DFT results

SSb2Se2 [#166], sheet, 2 layers thick | HSEsol | theoretical band gap 0.66 eV [lab value: SSb2Se2 (alloy, Pnma): band gap = 1.25 eV (nanostructure, optical absorption)]
CSi7 [#6], As-for-Si substitution (site 2 of 7), site fraction 1/28 | r2SCAN | lattice constant a 6.033 Å | lattice constant b 3.666 Å | lattice constant c 6.310 Å | mean distance from the doped site to its nearest neighbour 2.050 Å | change in volume per atom 0.632 %
Cs4BeP2 [R-3m], (11-20) surface, 14.9 Å film | PBEsol+D3(BJ) | ionization potential 2.24 eV
Co2La2Mg [#127], (101) face, 8.7 Å slab | OFR2 | theoretical band gap 0.00 eV
Ba2LaTaO6 [C2/m], S substituting for O (4-fold site), 16.7% S | HSE06 | lattice constant a 10.79 Å | lattice constant b 6.677 Å | lattice constant c 6.290 Å | mean distance from the doped site to its nearest neighbour 2.654 Å | change in volume per atom 11.07 %
Cu2Ga2SeTe3 [#5], Hg-for-Ga substitution, site fraction 1/8 | MS-B86bl (remark: doubtful: it includes the strain energy of another functional's geometry) | substitution energy 0.68 eV
CdMgSSe [#31], (110) face, 10.8 Å slab | HSE06 | theoretical band gap 2.95 eV
Nb5S2 [I4/mmm] | BEEF-vdW | density of states within about 0.4 eV of the Fermi level 0.715 states/eV per atom
BaAgBi [P-6m2], neutral Ag vacancy, 24-atom cell, from the pure elements | PET-MAD-S 1.6 (machine-learned potential) | formation energy 0.34 eV
HHgI [#1], sheet, 1-layer | HSE06+D3 | height between the outermost atoms 9.084 Å | lattice constant a 4.330 Å | lattice constant b 4.331 Å
BiO2Y2 [#139], S-for-O substitution, site fraction 1/10 | PBEsol | density of states within about 0.4 eV of the Fermi level 0.136 states/eV per atom
TlGeVCl6 [P312], neutral O interstitial, 27-atom cell | r2SCANh | theoretical gap between filled and empty levels 0.960 eV | net spin moment of the cell 4 μB | largest spin moment on one atom 1.732 μB
Cl6CsHgIn [#149] | PET-OMat-S (machine-learned potential) | elastic constant C44 4.84 GPa | Poisson's ratio (Hill average) 0.362 | longitudinal speed of sound in a polycrystal 2.359 km/s | transverse speed of sound in a polycrystal 1.098 km/s | elastic Debye temperature 111.7 K
Al3As4Ga [#121], neutral vacant As site, 32-atom host supercell, chemical potentials taken from the elemental phases | MACE-MPA-0 (machine-learned potential) | formation energy 3.26 eV
Co7Ir [#166] | PBEsol | lowest optical phonon at the zone centre (negative if imaginary) 55.09 cm⁻¹
GaTe [#166] | HSE06+D3 | volume 31.0 Å³ per atom [lab value: GaTe (C2/m): volume = 29.94 Å³/atom (diffraction)]
La8P4Se3 [#12] | PBEsol | formation energy -1.67 eV per atom
AlOZr3 [#63] | r2SCAN | volume 17.2 Å³ per atom
ThNiPb [F-43m], (110) surface, 11.6 Å film | r2SCAN | surface energy 1.37 J/m²
GeP4SiZn2 [#82], neutral vacant Zn site (site 2 of 2), 40-site supercell | PBEsol | theoretical widest gap near the Fermi level 0.933 eV | theoretical gap between filled and empty levels 0.000 eV
GaIn7S4Se4 [#156], I-for-S substitution (site 2 of 4), site fraction 1/12 | r2SCAN+D3(BJ) | substitution energy 1.63 eV
BaZn2 [#74], (110) face, 8.4 Å slab | HSE06 (remark: doubtful: it includes the strain energy of another functional's geometry) | surface energy 0.58 J/m²
L12 Pd3Ti [#221], Nb-for-Ti substitution, site fraction 1/8 | TM (remark: doubtful) | density of states within about 0.4 eV of the Fermi level 1.032 states/eV per atom
SiGe3C4 [Amm2] | GFN1-xTB (tight binding) | volume 12.7 Å³ per atom